According to r²SCAN+rVV10, CsSCN (Pnma, no. 62) has a shear modulus of 6.0 GPa, an elastic modulus of 16.0 GPa, a negative ratio of transverse to axial strain of 0.34, a density of 3.12 g/cm^3, a bulk modulus −V(∂P/∂V) of 16.1 GPa and a universal elastic anisotropy index of 1.8. In experiments on CsSCN (Pnma), the density is 2.98 g/cm³ (orthorhombic) and the bulk modulus is 13.2 GPa (adiabatic).
At the r²SCAN level, Dy4RhIn (F-43m, no. 216) shows a shear modulus of 33.8 GPa, an elastic modulus of 86.8 GPa, a negative ratio of transverse to axial strain of 0.28, a density of 9.21 g/cm^3, a bulk modulus −V(∂P/∂V) of 66.9 GPa and a universal elastic anisotropy index of 0.00.